1. ε-InSe [P6̄m2]: PBE+D3 atomic volume 30.0 A^3/atom
2. Sn₃SiO₈ [C2/m], +1% biaxial strain in the (001) plane: PET-OMAD-S (machine-learned potential) atomic volume 11.1 A^3/atom
3. Cs4CdNi3F12 [R-3m], +2.4% biaxial strain in the (0001) plane: r2SCAN meta-GGA atomic volume 17.2 A^3/atom [expt.: unstrained Cs4CdNi3F12 (R-3m): volume 16.70 Å³/atom (diffraction)]
4. Y₄Pd₄AlBi [P4/m], +3% uniaxial strain along [100]: PW91 atomic volume 22.5 A^3/atom
5. Pb₄C₃Ge [P4̄m2]: PET-OMat-S (machine-learned potential) atomic volume 22.4 A^3/atom
6. InGa2Al3N6 [Cm], -2.4% biaxial strain in the (010) plane: PET-OMat-S (machine-learned potential) atomic volume 11.5 A^3/atom
7. YNbO4 [P2/c], started as Pc: DFT (PBE) atomic volume 12.5 A^3/atom [expt.: YNbO4 (C2/c): volume 12.22 Å³/atom (diffraction)]
8. Al₄PAsSb₂ [P3m1]: DFT (PBEsol) atomic volume 25.3 A^3/atom
9. ferroelectric orthorhombic ZrO₂, +1% biaxial strain in the (001) plane: PET-OMAD-S (machine-learned potential) atomic volume 11.4 A^3/atom [expt.: unstrained ZrO2 (Pca21): volume 11.28 Å³/atom (diffraction)]
10. SbNbC₂ [P6₃mc], at 1 GPa: DFT-LDA atomic volume 17.2 A^3/atom
11. Co2Cu2Al [Imm2]: EAM (force field) (remark: doubtful: it relaxed to a cell whose proportions differ from the given one's by over 8%) atomic volume 12.5 A^3/atom
12. HgF2 [P42/mnm]: DFT-LDA (remark: doubtful: it relaxed to a cell whose proportions differ from the given one's by over 8%) atomic volume 15.5 A^3/atom [expt.: HgF2 (Fm-3m): volume 14.17 Å³/atom (diffraction)]
13. VBC [P-6m2], +1.2% biaxial strain in the (11-20) plane: MACE-MPA-0 (machine-learned potential) atomic volume 7.5 A^3/atom
14. CuGaO₂ [P4mm]: optB86b-vdW+U atomic volume 12.6 A^3/atom [expt.: CuGaO2 (R-3m): volume 11.32 Å³/atom (diffraction)]
15. Ba₆GeN₂Te [P6̄m2], +0.5% biaxial strain in the (0001) plane: PET-MAD-S 1.6 (machine-learned potential) atomic volume 32.8 A^3/atom
16. δ-TiN: AM05 atomic volume 9.4 A^3/atom [expt.: volume 9.49 Å³/atom (diffraction)]
17. NaCl-type HoN: DFT (PBEsol) atomic volume 13.7 A^3/atom [expt.: volume 14.47 Å³/atom (diffraction)]
18. Mn₃PtTe₄ [C2/m], no spin: DFT-LDA atomic volume 18.5 A^3/atom
19. In₂ScAlO₆ [P6̄m2]: DFT-LDA atomic volume 11.6 A^3/atom
20. beta-quartz GeO₂, at 4 GPa: MS2 atomic volume 16.2 A^3/atom [expt.: GeO2 (P42/mnm) at ambient pressure: volume 9.26 Å³/atom (diffraction)]
21. Co₄HfZrSi₄ [C2/m]: SevenNet-0 (machine-learned potential) atomic volume 13.5 A^3/atom
22. Sn₃Si₃P₈ [P6̄], at 1 GPa: DFT (PBEsol) atomic volume 24.2 A^3/atom
23. Hf₅CN₄ [R3̄m], -1.6% biaxial strain in the (0001) plane: DFT (PBE) atomic volume 11.6 A^3/atom
24. SiGe [Imm2]: Tersoff (force field) atomic volume 21.3 A^3/atom